Calculated properties

In2O3 in C2/m / DD-RSH-CAM+SOC / calculated electronic band gap 3.6 eV; vs experiment: In2O3 (phase not stated): optical gap 3.7 eV (direct)
HgCd2S3 in I-4m2 / r2SCAN / calculated E_g^dir 0.882 eV
GaCs2Cl5 in I4mm, tetragonal / r2SCAN (remark: doubtful) / direction-averaged hole mass m_h (harmonic mean) 2.935 m0
Cd2Hg2BeS5 in Imm2, orthorhombic / PET-OMAD-S (machine-learned potential) / formation energy from the elements -0.5 eV per atom
LuTaO4 in P2/c, +2.4% uniaxial strain along [010] / TASK / calculated electronic band gap 5.6 eV
cadmium germanium phosphide chalcopyrite / LDA / volume 22 A^3/atom; vs experiment: volume 22.15 Å³/atom (diffraction)
Ga3AuSc4 in P4/mmm, tetragonal / HSE06 / DOS within ~0.2 eV of E_F 0.467 states/eV per atom
Al2Zn2Ca in Fmmm, orthorhombic / PET-OMAD-S (machine-learned potential) / volume 19 A^3/atom
YLiSTe in P3m1, trigonal / LDA (VWN) / conduction-band effective mass 0.84 m0
In2S2Se in Immm / r2SCAN / formation energy from the elements -0.7 eV per atom
Au4Si in I-42m, -3% uniaxial strain along [110] / PET-OMat-S (machine-learned potential) / strain energy E_s 1.644 meV per atom / uniaxial stress (tension positive) -0.967 GPa
Ru5CoTa2 in I4/mmm, tetragonal, at 6 GPa / LDA / calculated electronic band gap 0.0 eV
AuAlBa2 in P3m1, trigonal, on the lattice of Ba2MgAu / SG4 / ab-plane ρ × λ 22.78 10⁻¹⁶ Ω m² / c-axis resistivity–mean free path product 31.16 10⁻¹⁶ Ω m²
indium arsenide in P4/nmm, tetragonal / MS-PBEl / calculated electronic band gap 0.0 eV; vs experiment: InAs (F-43m): band gap 0.35 eV (298 K)
ZnMgO2 in P4/mmm, tetragonal, at 5 GPa / r2SCAN / calculated electronic band gap 2.4 eV; vs experiment: ZnMgO2 (alloy, P63mc): band gap 4.5 eV (film)
BiInO4 in Cmmm, orthorhombic, -1.5% biaxial strain in the (001) plane / PBEsol (remark: doubtful) / wavenumber of the lowest-lying optical phonon at the Brillouin zone centre (negative if imaginary) 31.89 1/cm